Simulation summary

When C (graphene, P63/mmc) is measured, the work function is 4.6 eV (monolayer). A sheet of C (#166) (3 layers) was studied in rev-vdW-DF2 (remark: doubtful), where its electron work function equals 4.44 eV.

The (110) surface of NbP (#109) (3.5 Å film) was studied in DFT-PBE, where its electron work function equals 4.26 eV.

The (010) surface of Mg2SrBa (#8) (8.1 Å film) was studied in DFT-PBE, where its electron work function equals 2.69 eV.

Experimentally, Ti (P63/mmc) has a work function of 4.1 eV (polycrystal, preferred literature value). The (110) surface of face-centered cubic Ti (5.7 Å film) was studied in PW91, where its electron work function equals 3.38 eV.

Within DFT-PBE, the (010) surface of ZrTiSi4 (Amm2) (7.2 Å film) is found to have an electron work function of 4.37 eV.

The (010) surface of MoTiP2 (#44) (8.3 Å film) was studied in DFT-PBE, where its electron work function equals 4.58 eV.

A sheet of MoTaSe4 was studied in r2SCAN+rVV10, where its electron work function equals 5.62 eV.

Bi substituting for Te (next to 3 In and 3 Sb) in a sheet of InSbTe3 (1 in 12) was studied in PBE+D3(BJ), where its electron work function equals 4.95 eV.